## Fe1 La1 O3 (Cmcm)
DFT (r2SCAN) results
largest local moment: 3.56 Bohr magnetons
saturation magnetisation μ_0M_s: 0.25 T
experimental value: Fe1 La1 O3 (Pnma): ordered moment 3.77 μB (powder, for Fe, time-of-flight neutron diffraction), saturation magnetisation 0.008294 T (weak ferromagnetism of canted antiferromagnet)

## Ba1 F7 La1 Mn1 (P212121)
r2SCAN+U results
largest local moment: 4.27 Bohr magnetons
saturation magnetisation μ_0M_s: 0.00 T
energy of the lowest non-ferromagnetic order relative to the ferromagnetic state: -3 meV per magnetic atom

## MnTiO3 (R3c)
r2SCAN+U results
largest local moment: 4.16 Bohr magnetons
saturation magnetisation μ_0M_s: 0.00 T
energy of the lowest non-ferromagnetic order relative to the ferromagnetic state: -22 meV per magnetic atom
experimental value: ordered moment 3.9 μB (for Mn, at 2 K, by neutron diffraction)

## Cr1 Gd1 Ni1 Si4 Sm1 (Pmmn)
DFT (r2SCAN) results
remark: 4f moments left out
largest local moment: 7.08 Bohr magnetons
energy of the lowest non-ferromagnetic order relative to the ferromagnetic state: -136 meV per magnetic atom

## F3 Ga1 Mn1 (R3m)
hybrid DFT (HSE06) results
largest local moment: 4.25 Bohr magnetons
saturation magnetisation μ_0M_s: 0.00 T
energy of the lowest non-ferromagnetic order relative to the ferromagnetic state: -22 meV per magnetic atom

## As2 Bi1 Mn4 (P63/mmc)
DFT (r2SCAN) results
largest local moment: 4.16 Bohr magnetons
saturation magnetisation μ_0M_s: 0.00 T
modulus of the electron spin polarization P(EF): 0.00 %
energy of the lowest non-ferromagnetic order relative to the ferromagnetic state: -227 meV per magnetic atom

## Fe1 La1 O5 Sn1 (P21/c)
r2SCAN+U+rVV10 results
largest local moment: 3.74 Bohr magnetons
saturation magnetisation μ_0M_s: 0.00 T
energy of the lowest non-ferromagnetic order relative to the ferromagnetic state: -11 meV per magnetic atom

## Ga2 Li3 Mn2 Te7 (C2)
DFT (r2SCAN) results
largest local moment: 4.27 Bohr magnetons
saturation magnetisation μ_0M_s: 0.25 T
modulus of the electron spin polarization P(EF): 100 %
energy of the lowest non-ferromagnetic order relative to the ferromagnetic state: 30 meV per magnetic atom

## CoRu2 (P-3m1)
DFT (r2SCAN) results
largest local moment: 1.93 Bohr magnetons
saturation magnetisation μ_0M_s: 0.00 T
modulus of the electron spin polarization P(EF): 0.00 %
energy of the lowest non-ferromagnetic order relative to the ferromagnetic state: -9 meV per magnetic atom

## Al1 Rh1 Sr1 (I4/mmm)
DFT (r2SCAN) results
largest local moment: 0.06 Bohr magnetons
saturation magnetisation μ_0M_s: 0.00 T
modulus of the electron spin polarization P(EF): 0.00 %
energy of the lowest non-ferromagnetic order relative to the ferromagnetic state: -11 meV per magnetic atom

## C2 Fe1 Ga1 Li2 O14 Zn6 (Pc)
r2SCAN+U results
largest local moment: 3.79 Bohr magnetons
energy of the lowest non-ferromagnetic order relative to the ferromagnetic state: -216 meV per magnetic atom

## orthorhombic Fe3B (Pnma)
DFT (r2SCAN) results
largest local moment: 2.67 Bohr magnetons
saturation magnetisation μ_0M_s: 2.10 T
modulus of the electron spin polarization P(EF): 22 %
energy of the lowest non-ferromagnetic order relative to the ferromagnetic state: 220 meV per magnetic atom
experimental value: Fe3B (phase not stated): saturation magnetisation 1.608 T

## Cu2O3 (C2/m)
DFT (r2SCAN) results
largest local moment: 0.71 Bohr magnetons
saturation magnetisation μ_0M_s: 0.00 T
modulus of the electron spin polarization P(EF): 0.00 %
energy of the lowest non-ferromagnetic order relative to the ferromagnetic state: -37.5 meV per magnetic atom

## Mo4 O11 (Pc)
r2SCAN+U results
remark: the magnetic order is undecided
largest local moment: 0.93 Bohr magnetons
saturation magnetisation μ_0M_s: 0.10 T
energy of the lowest non-ferromagnetic order relative to the ferromagnetic state: 0.0 meV per magnetic atom

## Ba1 Fe1 Te3 (P-1)
DFT (r2SCAN) results
largest local moment: 3.23 Bohr magnetons
saturation magnetisation μ_0M_s: 0.00 T
energy of the lowest non-ferromagnetic order relative to the ferromagnetic state: -28 meV per magnetic atom

## Co1 Fe1 Mn2 (P4mm)
DFT (r2SCAN) results
largest local moment: 3.42 Bohr magnetons
saturation magnetisation μ_0M_s: 0.00 T
modulus of the electron spin polarization P(EF): 0.00 %
energy of the lowest non-ferromagnetic order relative to the ferromagnetic state: -117 meV per magnetic atom